Simulation summary

| compound | symmetry | case | theory | mean atomic volume [A^3/atom] | experiment |
|---|---|---|---|---|---|
| CaAl₂O₄ | Fd-3m, No. 227 | - | SevenNet-l3i5+D3(BJ) (machine-learned potential) | 10.9 | CaAl2O4 (P21/c): volume 12.76 Å³/atom (diffraction) |
| Au2S | Pn-3m | at 1 GPa | PET-OMAD-S+D3(BJ) (machine-learned potential) | 22.9 | Au2S (Pn-3m) at ambient pressure: volume 21.09 Å³/atom (diffraction) |
| Co₄Ni₄AsP₃ | I4mm, No. 107 | - | DFT-r2SCAN | 11.3 | - |
| Sc₃GaN | P6₃/mmc, No. 194 | - | DFT (LDA) | 16.2 | - |